Within LDA (VWN), Al1 As2 Ga2 In1 P2 (P2) (remark: doubtful: it includes the strain energy of another functional's geometry) is found to have an excess enthalpy over a mechanical mixture of P-42m InGa2AlP4 and P-42m InGa2AlAs4 of 6.453 meV atom⁻¹.

Ca1 Mg1 Si3 (Pmn2_1) was studied in r²SCAN, where its E_f equals -0.11 eV per atom.

Within HSE12, Ir5Ni (P4/mmm) (+2% biaxial strain in the (110) plane) is found to have a near-Fermi-level density of states (DOS, window half-width ≈ 0.2 eV) of 0.610 states/eV per atom, a ΔE vs. the undeformed cell of 21.24 meV atom⁻¹ and a mean in-plane stress (negative in compression) of 12.07 GPa.

HfTe (I41md) was studied in MACE-MPA-0 (machine-learned potential), where its volume equals 23.2 Å³ per atom.

Within HSE06, nickel carbodiimide (NiCN2) (P-6m2) (at 4 gigapascals) is found to have a net magnetization of 0.00 μB/atom.

B1 Co3 Ti1 (Pm-3m) was studied in PBEsol, where its GH equals 117.8 GPa, its E_Hill equals 303.5 GPa, its elastic stiffness c11 equals 493.9 GPa, its elastic stiffness c12 equals 110.8 GPa, its elastic stiffness c44 equals 84.19 GPa and its ν (Hill average) equals 0.288.

Within PBEsol, B2CSe (I-42d) is found to have a bulk modulus B0 of 200 GPa.

Within HSE06+D3(BJ), B2 Y3 (R-3m) (in the unit cell of Y3C2) is found to have a lowest zone-center optical phonon frequency (negative if imaginary) of 50.54 cm⁻¹.

Within PBEsol, Mo1 V5 (P-3m1) (+2.4% biaxial strain parallel to (0001)) is found to have a near-Fermi-level density of states (DOS, window half-width ≈ 0.2 eV) of 1.349 states/eV per atom and a mean in-plane stress (negative in compression) of 3.678 GPa.

Within MACE-MPA-0 (machine-learned potential), Ag2 As1 Cu1 S4 (I-42m) is found to have a volume of 21.6 Å³ per atom.

InGaAl2Sb2As2 (Cm) was studied in HSE06, where its volume equals 27.3 Å³ per atom.

Within BEEF-vdW, La1 O1 Sn1 (P4/nmm) is found to have a volume of 24.0 Å³ per atom.

1T-platinum(IV) sulfide (P-3m1) (+1.5% biaxial strain parallel to (10-10)) was studied in GFN1-xTB (tight binding) (remark: without LO-TO splitting), where its ω_max(Γ) equals 450 cm⁻¹. In the lab, PtS2 (P-3m1) shows a highest zone-centre phonon of 343 cm⁻¹ (film, Raman).

Al1 O6 Pb2 Ta1 (Fm-3m) was studied in SevenNet-l3i5 (machine-learned potential), where its bulk modulus B0 equals 177 GPa.

Within PBEsol, Mg2 Pb1 Se4 Sn1 (Pmm2) is found to have a lowest zone-center optical phonon frequency (negative if imaginary) of 32.90 cm⁻¹.

N1 Pd1 Sc1 Ti2 (I4/mcm) was studied in r²SCAN, where its near-Fermi-level density of states (DOS, window half-width ≈ 0.2 eV) equals 0.464 states/eV per atom.